Computed values

- thallium monotelluride (No. 140), -2% biaxial strain in the (100) plane: PBE V/N 33.6 Å³ per atom [experiment: unstrained TlTe (I4/mcm): volume = 32.37 Å³/atom (diffraction)]
- SnGeO4 (Cmmm), +1.5% uniaxial strain along [100]: GW (G0W0@PBEsol) theoretical VBM–CBM gap 2.00 eV
- NbO<sub>5</sub>Sb (No. 9): MACE-MPA-0 (machine-learned potential) formation enthalpy -2.08 eV per atom
- β-platinum(II) iodide (No. 14), +3% shear strain between [100] and [010]: PBE0@PBE theoretical direct gap E<sub>g</sub>,dir 2.389 eV
- HfO<sub>6</sub>PbSr<sub>2</sub> (No. 123): PBEsol second-order elastic constant C<sub>33</sub> 297.8 GPa, second-order elastic constant C<sub>44</sub> 62.15 GPa
- Ba<sub>2</sub>O<sub>9</sub>SrZr<sub>3</sub> (No. 65): MACE-MPA-0+D3(BJ) (machine-learned potential) formation enthalpy -3.45 eV per atom
- Sn2InTaO6 (P4/mmm): r²SCAN+rVV10 V/N 13.5 Å³ per atom
- AuPd<sub>5</sub>Sn<sub>2</sub> (No. 38): PBE formation enthalpy -0.41 eV per atom
- Ag<sub>5</sub>In<sub>3</sub>O<sub>4</sub> (No. 12), at 4 GPa: PET-OMAD-S (machine-learned potential) V/N 17.8 Å³ per atom
- BiSbSeTe<sub>2</sub>, atomically thin sheet, +1.5% biaxial strain in its plane: PET-OMat-S (machine-learned potential) lowest optical phonon frequency at Γ (imaginary shown as negative) 38.72 cm^-1
- half-Heusler ErNiSb, -1.5% biaxial strain in the (001) plane: PBEsol (remark: doubtful) N(E) within ~0.2 eV of E<sub>F</sub> 1.557 states/eV per atom, spin polarisation in the vicinity of the Fermi level -82.85 %
- B<sub>2</sub>InN<sub>2</sub>P (No. 38): r²SCAN+rVV10 crystallographic density D<sub>x</sub> 3.912 g/cc, nearest-neighbor distance averaged over all atoms 1.609 Å, a 6.657 Å, cell parameter along the b axis 3.007 Å, cell length c 16.58 Å, In-site bond distance averaged over the first neighbor shell 2.016 Å
- HfNiSi<sub>4</sub>Ti<sub>2</sub> (No. 6), at 20 GPa: PET-OMat-S (machine-learned potential) V/N 13.3 Å³ per atom
- CoNiO<sub>4</sub>Pd<sub>2</sub> (No. 10), -4.5% uniaxial strain along [001]: PET-OMat-S (machine-learned potential) E(ε) − E(0) 21.44 meV/atom, uniaxial tensile stress (negative in compression) -12.43 GPa
- zinc indium selenide (No. 82), +2% biaxial strain in the (001) plane, other dimensions held: HSE06+D3(BJ) theoretical VBM–CBM gap 1.93 eV [experiment: unstrained ZnIn2Se4 (defect chalcopyrite, I-4): band gap = 1.82 eV (photoelectric)]
- GaInSb<sub>2</sub> (No. 156), +1.8% shear strain between [1-100] and [0001]: SevenNet-l3i5 (machine-learned potential) E(ε) − E(0) 0.409 meV/atom, τ 0.218 GPa